Computed values

NdCo2B2 (I4/mmm) by PET-OMat-S (machine-learned potential) → average volume per atom 12.8 Å³/atom; vs measured: NdCo2B2 (P-1): volume = 12.69 Å³/atom (300 K, diffraction)
orthorhombic GdScO3 by HISS → calculated band-gap energy 7.08 eV
VRhAs (Pnma) by PET-OMat-S (machine-learned potential) → average volume per atom 14.6 Å³/atom
Mg4Ga2N (I4_1/amd) by PET-OMAD-S (machine-learned potential) → lowest optical phonon frequency at Γ (imaginary shown as negative) 77.74 cm⁻¹
Sr2Pt4Si3 (I-4m2) by DFT (PBEsol) (remark: without LO-TO splitting) → highest optical phonon frequency at Γ 403 cm⁻¹
RuNi5 (Amm2) by hybrid DFT (HSE06) → calculated band-gap energy 0.00 eV
Fr2KAlCl6 (Fm-3m) by PET-MAD-S 1.6 (machine-learned potential) → average volume per atom 30.5 Å³/atom
Mg4SeO3 (Pm-3m) by DFT (r2SCAN) → average volume per atom 12.5 Å³/atom
In5P3As2 (C2/m), Se substituting for P (site 2 of 2), 1 in 9 by DFT (LDA) (remark: doubtful: it includes the strain energy of another functional's geometry) → energy of substitution -1.19 eV
PdTe2 (P-3m1), substitutional Cu on the Pd site, substitution level 1/9 by DFT (PBEsol) → density of electronic states g(E) within roughly 0.4 eV on either side of the Fermi level 0.466 states/eV per atom
Mg14YMn (P-6m2) by DFT (r2SCAN) → density of electronic states g(E) within roughly 0.4 eV on either side of the Fermi level 0.481 states/eV per atom, spin polarisation in the vicinity of the Fermi level -11.25 %, largest local spin magnetic moment μ_spin 4.188 μB
ScVO4 (010) (P2/c), 5.2 Å thick by MS1 → calculated band-gap energy 3.24 eV; vs measured: bulk ScVO4 (I41/amd): optical gap = 3.49 eV (77 K, lowest band of the luminescence excitation spectrum)
CdGeTeO6 (11-20) (P312), 10.1 Å thick by HISS → electron affinity χ 5.74 eV
ordered PtNiGe1.25Si0.75 (Cm) by HSE12s → density of electronic states g(E) within roughly 0.4 eV on either side of the Fermi level 0.238 states/eV per atom
V2Pd (P4/nmm), (100) surface, 5.9 Å film by PBEsol+DMFT → highest long-lived on-site d-electron moment in the paramagnetic (PM) phase 2.393 μB, max. d-shell μ_inst 2.871 μB
ordered Cd0.6Zn0.4S0.6Se0.4 (100) (Imm2), 6.0 Å thick by r2SCAN+rVV10 (remark: doubtful: it includes the strain energy of another functional's geometry) → surface energy σ 0.57 J m⁻²
ZrNi4Ag (F-43m), substitutional Au on the Ag site, substitution level 1/4 by hybrid DFT (HSE06) → density of electronic states g(E) within roughly 0.4 eV on either side of the Fermi level 0.417 states/eV per atom
Mg3TiRh4 (P4/mmm), Pd substituting for Rh, 1 in 16 by HSE12s → density of electronic states g(E) within roughly 0.4 eV on either side of the Fermi level 0.286 states/eV per atom
In4SeS3, sheet by DFT (PBEsol) (remark: doubtful: the cell and its end members may not have kept one structure) → mixing enthalpy ΔH_mix with respect to InSe and InS in the same 2D structure 2.389 meV/atom
ordered In0.125Ga0.5Al0.375Se (P3m1), substitutional Si on the Al site (site 1 of 3), substitution level 1/12 by HSE06+D3(BJ) (remark: doubtful: it includes the strain energy of another functional's geometry) → energy of substitution 2.39 eV
BaRhTeO6 (P312), (11-20) surface, 7.8 Å film by DFT (PBEsol) → net magnetization 0.11 μ_B/atom
Sr2CuNi3Sb4 (C222), Co substituting for Ni (5-fold site), 1 in 9 by DFT (LDA) → density of electronic states g(E) within roughly 0.4 eV on either side of the Fermi level 0.515 states/eV per atom
V3PdCu (I4mm) by MACE-MPA-0 (machine-learned potential) → average volume per atom 13.5 Å³/atom
KAlS2 (C2), substitutional Pb on the Al site (site 2 of 2), substitution level 1/8 by HLE16 → total spin moment per cell 1.008 μB, largest local spin magnetic moment μ_spin 0.247 μB